Simulation summary

formula; symmetry; case; functional; remark; volume [Å³ per atom]; measured
KTlCl2; P-3m1; -; DFT-PBE; -; 32.6; -
vacancy-ordered double perovskite cesium hexabromostannate; Fm-3m; -; DFT-PBEsol; -; 35.1; -
Sn2FeNbO6; P4/mmm; -; DFT-PBE; not the ground state; 12.7; -
BaMgOS; Cmcm; -; DFT-r2SCAN; -; 20.5; -
yttrium tantalate; Cmmm; -; SevenNet-l3i5 (machine-learned potential); -; 13.7; YTaO4 (P2/c): volume 12.25 Å³/atom (diffraction)
Cu2AsBr; R3m; -; DFT (LDA); -; 19.1; -
ZrTaC2; Pmm2; (001) in-plane biaxial strain of -2.25%; SevenNet-l3i5 (machine-learned potential); -; 11.8; -
ordered Sn0.5Ge0.5Te; P4/mmm; -; PET-OMat-S (machine-learned potential); -; 30.1; -
nickel disilicide; I4/mmm; -; PET-OMat-S (machine-learned potential); -; 12.8; NiSi2 (Fm-3m): volume 13.17 Å³/atom (diffraction)
WMoRu5Ir; Amm2; -; DFT-PBEsol; -; 13.9; -
TaW2Mo2C5; P3m1; P3m1 ordering, 7% unlike pairs; DFT-PBEsol; -; 10.4; -
ordered Mg0.5Zn0.5O; P4/mmm; -; rigid-ion Morse (force field); -; 9.3; -